Computed values

Task: estimate the DFT (PBE) result for chalcopyrite AgGaS2.
Answer: density 4.492 g/cm³, mean distance to the nearest neighbour 2.390 Å, lattice constant a 5.784 Å, lattice constant c 10.68 Å and mean distance from the S site to its 4 nearest neighbours 2.447 Å
Measurements on it find a density of 4.72 g/cm³ (chalcopyrite, X-ray) and a = 5.757 Å.

Task: estimate the DFT-LDA result for YGe2TaO6 (space group Fm-3m, cubic).
Answer: density 6.277 g/cm³, mean distance to the nearest neighbour 2.149 Å, lattice constant a 8.147 Å and mean distance from the Y site to its 6 nearest neighbours 2.132 Å

Q: What does DFT (PBEsol) give for the calcium aluminum hafnium oxide CaAl2HfO6 (space group I-42m, tetragonal)?
A: The density is 6.313 g/cm³, the mean distance to the nearest neighbour is 1.947 Å, the lattice constant a is 5.128 Å, the lattice constant c is 7.373 Å and the mean distance from the Ca site to its 20 nearest neighbours is 2.830 Å.

Q: What does DFT (PBEsol) give for rock-salt LaS (space group Fm-3m, cubic)?
A: The density is 5.800 g/cm³, the mean distance to the nearest neighbour is 2.903 Å, the lattice constant a is 5.807 Å and the mean distance from the S site to its 6 nearest neighbours is 2.903 Å.
In the lab, it shows a density of 5.61 g/cm³ (x-ray) and a = 5.857 Å (rocksalt, powder XRD).

Q: What does DFT (PBEsol) give for B2 YAu?
A: The density is 10.64 g/cm³, the mean distance to the nearest neighbour is 3.072 Å, the lattice constant a is 3.547 Å and the mean distance from the Au site to its 8 nearest neighbours is 3.072 Å.
In experiments on it, a = 3.559 Å (diffraction).

Q: What does DFT (PBE) give for MoCoAl4 intermetallic (space group R-3m, rhombohedral)?
A: The density is 4.402 g/cm³, the mean distance to the nearest neighbour is 2.453 Å, the lattice constant a is 3.887 Å, the lattice constant c is 22.72 Å and the mean distance from the Mo site to its 6 nearest neighbours is 2.631 Å.

Q: What does DFT (PBEsol) give for Pb6SiO8 (space group P63mc, hexagonal)?
A: The density is 7.881 g/cm³, the mean distance to the nearest neighbour is 2.005 Å, the lattice constant a is 7.470 Å, the lattice constant c is 12.20 Å and the mean distance from the Pb site to its 2 nearest neighbours is 2.184 Å.

Q: What does DFT (PBEsol) give for marcasite-type OsAs2?
A: The density is 11.16 g/cm³, the mean distance to the nearest neighbour is 2.442 Å, the lattice constant a is 5.428 Å, the lattice constant b is 6.195 Å, the lattice constant c is 3.010 Å and the mean distance from the Os site to its 6 nearest neighbours is 2.470 Å.
Experimentally, it has a density of 11.21 g/cm³ (omeiite) and a = 5.406, b = 6.175, c = 2.994 Å (298 K, diffraction, on the paper's own axes).

Q: What does DFT (PBEsol) give for the indium silver oxide InAgO (space group Cmme, orthorhombic)?
A: The density is 7.352 g/cm³, the mean distance to the nearest neighbour is 2.150 Å, the lattice constant a is 6.761 Å, the lattice constant b is 8.662 Å, the lattice constant c is 3.683 Å and the mean distance from the Ag site to its 2 nearest neighbours is 2.103 Å.

Task: estimate the DFT (PBE) result for RuRh2Al3 intermetallic (space group Cmmm, orthorhombic).
Answer: density 7.964 g/cm³, mean distance to the nearest neighbour 2.581 Å, lattice constant a 4.232 Å, lattice constant b 12.70 Å, lattice constant c 3.008 Å and mean distance from the Ru site to its 8 nearest neighbours 2.581 Å

Task: estimate the PBE+D3(BJ) result for TaMo3S4Se4 (space group P3m1, trigonal).
Answer: density 6.697 g/cm³, mean distance to the nearest neighbour 2.470 Å, lattice constant a 3.250 Å, lattice constant c 24.74 Å and mean distance from the Mo site to its 6 nearest neighbours 2.472 Å

Task: estimate the DFT (PBEsol) result for ordered MgS0.8Se0.2 (space group R3m, rhombohedral).
Answer: density 2.352 g/cm³, mean distance to the nearest neighbour 2.456 Å, lattice constant a 4.045 Å, lattice constant c 49.14 Å and mean distance from the Mg site to its 4 nearest neighbours 2.471 Å

Task: estimate the DFT (r2SCAN) result for ordered Mg0.5Cd0.5Si0.5Ge0.5O3 (space group R3, rhombohedral).
Answer: density 5.880 g/cm³, mean distance to the nearest neighbour 1.879 Å, lattice constant a 5.073 Å, lattice constant c 12.67 Å and mean distance from the Si site to its 6 nearest neighbours 1.816 Å

Task: estimate the DFT (PBEsol) result for LaGaTe2H2 (space group Pmm2, orthorhombic).
Answer: density 6.309 g/cm³, mean distance to the nearest neighbour 2.362 Å, lattice constant a 3.550 Å, lattice constant b 4.421 Å and mean distance from the La site to its 2 nearest neighbours 2.149 Å

Task: estimate the DFT (PBEsol) result for IrCoAl2 intermetallic (space group P4/mmm, tetragonal).
Answer: density 10.20 g/cm³, mean distance to the nearest neighbour 2.502 Å, lattice constant a 2.925 Å, lattice constant c 5.806 Å and mean distance from the Ir site to its 8 nearest neighbours 2.579 Å

Task: estimate the DFT (PBE) result for the tungsten chromium oxide W2CrO9 (space group Cmmm, orthorhombic).
Answer: density 5.365 g/cm³, mean distance to the nearest neighbour 1.863 Å, lattice constant a 7.419 Å, lattice constant b 12.43 Å, lattice constant c 3.783 Å and mean distance from the Cr site to its 6 nearest neighbours 1.838 Å